crystal; space group; system; method; volume per atom [A^3/atom]; measured
ordered Ge0.2Si0.8C; Cm; at p = 12 GPa; GFN1-xTB (tight binding); 10.9; -
tetranickel nitride (Ni4N); P-43m; -; PET-OMat-S (machine-learned potential); 10.7; -
ordered Mg0.5Zn0.5O; Pmm2; ordered Pmm2 structure; GGA-PBEsol; 11.9; -
AlF3; Pm-3m; started as R32; GGA-PBE; 12.1; AlF3 (R-3c): volume 10.92 Å³/atom (diffraction)
Li-Ag compound Li3Ag; Fm-3m; -; GGA-PBEsol; 16.4; -
aluminum gallium zinc oxide AlGaZnO4; R3m; -; PBEsol+D3(BJ); 10.2; -
TaSSe; R3m; -; optB88-vdW; 21.2; -
LaSbSc2O6; R32; -; GGA-PBEsol; 12.9; -